Simulation summary

With r²SCAN, from the optical spectrum, we obtain for cubic Na₃Mo₄O₁₂ [Im-3] a plasma energy of the free electrons of 4.84 eV.
With Boltzmann equation in PET-MAD, on a structure that the potential relaxed and DFT didn't, we obtain for rhombohedral AgBe₂AlO₄ [R-3m] (temperature: 300) a mean lattice thermal conductivity at 300 K by the Boltzmann equation in a learned potential of 64.15 W/(m K), a lattice thermal conductivity in its best direction at 300 K by the Boltzmann equation in a learned potential of 86.49 W/(m K), a lattice thermal conductivity in its worst direction at 300 K by the Boltzmann equation in a learned potential of 19.47 W/(m K), a ratio of the best direction's lattice thermal conductivity to the worst's at 300 K by the Boltzmann equation in a learned potential of 4.44, a mean lattice thermal conductivity with one isotope of each element at 300 K by the Boltzmann equation in a learned potential of 66.00 W/(m K) and a mean width of the phonons, as a share of their frequency, at 300 K by the Boltzmann equation in a learned potential of 0.48 %.
With Boltzmann equation in r²SCAN+U, we obtain for monoclinic Cs₁₂Cu₅V₆O₂₄ [C2/m] (temperature: 300) a mean width of the phonons, as a share of their frequency, at 300 K by the Boltzmann equation in r2SCAN+U of 9.60 %.
With r²SCAN's bands fitted to HSE06's (with spin-orbit coupling), we obtain for hR24-WB₃ (temperature: 600, bands: hse06, doping: 20) a band gap of the bands used, in HSE06 with spin-orbit coupling, negative for an overlap of -1.16 eV.
Calculations on triclinic K₃As₄OBr₂Cl₄F₇ [P1] with HSE yield a volume of 27.2 Å³/atom.
With r²SCAN+rVV10, we obtain for orthorhombic K₅InSe₄(110) [Pbca] (remark: perhaps lowered by a distortion) a surface energy of 0.24 J/m2.
With derived from AMSET without the carriers' screening of phonons (r²SCAN's bands fitted to HSE06's, with spin-orbit coupling), and from the phonons' Boltzmann equation (r²SCAN+rVV10), we obtain for monoclinic CuGaTeSe [Cc] (temperature: 300) a peak figure of merit with holes at 600 K for the lattice scaled from 300 K of 0.29.
Calculations on B₂O₃-I with r²SCAN yield a bulk modulus of 52 GPa. Experiment gives B2O3 (Cmc21) a bulk modulus of 169.9 GPa (XRD equation of state).
Calculations on monoclinic PbGdFeTiO₆ [P2₁] with r²SCAN yield a shear modulus of 74 GPa and a Young's modulus of 191 GPa.
Calculations on MgGe4Se2 [R-3m] with r²SCAN+rVV10 yield a volume of 23.1 Å³/atom.
Calculations on the (102) surface of ZnGa2SnAs4 [I-42m] with r²SCAN yield a surface energy of 0.70 J/m2.
Calculations on monoclinic CuAuSiTe₃ [P2₁] with r²SCAN yield a volume of 27.6 Å³/atom.
Calculations on orthorhombic Li₂SiS₃ [Cmc2₁] with r²SCAN yield an electrons' distance to the next band at their edge of 0.50 eV, a holes' least distance to the next band, among the states near their edge of 0.00 eV, a hole mass in the lightest direction of 0.87 mₑ, a hole mass in the heaviest direction of 3.01 mₑ, a distance from the holes' edge to the other spin's of 0.00 eV and a holes' distance to the next band at their edge of 0.02 eV.
Calculations on cubic CaLu₂O₄ [Fd-3m] with HSEsol yield a volume of 14.7 Å³/atom. In the lab, CaLu2O4 (Pnma) shows a volume of 13.29 Å³/atom (diffraction).
With r²SCAN+rVV10, we obtain for rhombohedral La₃Mg₂N₄ [R-3m] a least plasma energy over polarisations of 0.12 eV, a ratio of the second-greatest to the greatest of the three principal plasma energies of 1, a share of sunlight that a flat surface absorbs of 62 %, a transmittance of daylight through a film 200 nm thick of 36 %, a plasmonic quality −ε1/ε2 at 555 nm of 0.00 and a reflectance at 555 nm of 15 %.
With a photodiode's simulation (drift-diffusion, with HSE06's gap and AMSET on r²SCAN's bands), we obtain for monoclinic Bi₂ZrO₄F₂ [P2₁/c] a photodiode bandwidth of 1.25 GHz, a bandwidth-efficiency product of 1.25 GHz, a saturation current density of 559.4 A/cm² and a quantum efficiency at 248 nm of 100 %.